[DFT (PBE)] AlNi2Co (No. 160): ΔH_f = -0.10 eV per atom
[hybrid DFT (HSE06)] TiZrO4 (No. 123): theoretical minimum vertical band gap = 3.039 eV [measured: TiZrO4 (alloy, Pbcn): band gap = 3.65 eV (diffuse reflectance at room temperature)]
[DFT (PBE)] Mg7V (Fm-3m) (remark: not the ground state): bulk modulus B = 40 GPa
[DFT (LDA)] AlZnScO4 (No. 160), +0.75% biaxial strain in the (0001) plane: length of lattice vector a = 3.213 Å, lattice parameter c = 24.87 Å, crystallographic density D_x = 4.511 g/cm3, average nearest-neighbour interatomic distance = 1.910 Å, distance from zinc to the closest atom in its first coordination shell = 1.926 Å, longest Zn bond length in the first coordination shell = 1.965 Å
[DFT (PBE)] Se (No. 152), at 4.5 GPa: mean atomic volume = 22.9 Å^3/atom [measured: Se (P3121) at ambient pressure: volume = 26.10 Å³/atom (diffraction)]
[DFT (PBEsol)] Ni3PtGe4 (No. 65): mean atomic volume = 13.4 Å^3/atom
[MEAM (force field)] Co6Pd (P-3m1), -0.75% biaxial strain in the (0001) plane: strain-induced change in total energy = 1.589 meV per atom, mean biaxial stress (tension positive) = -2.947 GPa
[PET-MAD-S 1.6 (machine-learned potential)] WTiO4 (I-4m2), -2% biaxial strain in the (001) plane: mean atomic volume = 10.8 Å^3/atom